Calculated properties

Na2SiTeO6 (R3) | r2SCAN+D3(BJ) | static dielectric constant: 7.2
Pb2AlTaO6 (Fm-3m) | LDA | bulk modulus: 203 GPa
AgCuLa4Mg6 (Fmm2) | AM05 | formation energy: -0.06 eV/atom
Pd5Ti (Cmmm) | GGA-PBEsol | lowest optical phonon at the zone centre (negative if imaginary): 125.8 cm⁻¹
SnO2 (C2/m) | GGA-PBEsol | volume: 12.9 Å³/atom; vs experimental value: SnO2 (P42/mnm): volume = 11.92 Å³/atom (diffraction)
Ta3Al5 (Pmmm) | r²SCAN | density of states within about 0.2 eV of the Fermi level: 0.446 states/eV per atom
Na3Rb2CsAs2 (R-3m) | r2SCANh | computed band gap: 0.92 eV
K2Sb2STe2Se (P1) | GGA-PBEsol | volume: 34.3 Å³/atom
RhF3 (R-3c) | r²SCAN | formation energy: -1.81 eV/atom; vs experimental value: formation enthalpy = -143.6 kcal/mol, or -1.557 eV/atom (298 K)
alpha-SnS | r²SCAN (remark: without LO-TO splitting) | highest zone-center phonon frequency: 295 cm-1
WNb3S8 (C2/m) | r²SCAN (remark: doubtful: it includes the strain energy of another functional's geometry) | formation energy: -1.04 eV/atom
InGa3P3Sb (P3m1), -1.6% biaxial strain in the (11-20) plane | GGA-PBEsol | lowest optical phonon at the zone centre (negative if imaginary): 37.95 cm⁻¹
InCaN (P4/nmm) | r2SCAN+D3(BJ) | density of states within about 0.2 eV of the Fermi level: 0.118 states/eV per atom
KAg2PO3S (Cm) | r2SCAN+D3(BJ) (remark: doubtful: it includes the strain energy of another functional's geometry) | formation energy: -1.43 eV/atom
Al3InSc4N8 (R3m) | r²SCAN | mean electron effective mass: 0.43 m_e
Sc2YLi3S3Te3 (P31m), +0.8% biaxial strain in the (10-10) plane | HSE (remark: without LO-TO splitting) | highest zone-center phonon frequency: 370 cm-1
SnBa2I6 (C2/m) | MS2 | computed band gap: 2.33 eV
MnScAsO (P4/nmm), +1% biaxial strain in the (001) plane, other dimensions held | r²SCAN (remark: without LO-TO splitting) | highest zone-center phonon frequency: 498 cm-1
WNb5C3 (P3m1) | GGA-PBEsol (remark: doubtful) | density of states within about 0.2 eV of the Fermi level: 0.407 states/eV per atom
TaAlO4 (I4_1md) | HSE | computed band gap: 4.31 eV
AlYLu2O6 (R-3) | PET-MAD-S 1.6+D3(BJ) (machine-learned potential) | volume: 12.2 Å³/atom
AlSc2Y3N6 (P3m1) | r²SCAN | lowest optical phonon at the zone centre (negative if imaginary): 87.44 cm⁻¹
Zn2Pt2Rh2VNb (C222) | HSE | net magnetic moment: 0.18 μB/atom
Ga2Ti6O (Fm-3m) | MACE-MPA-0 (machine-learned potential) (remark: without LO-TO splitting) | highest zone-center phonon frequency: 439 cm-1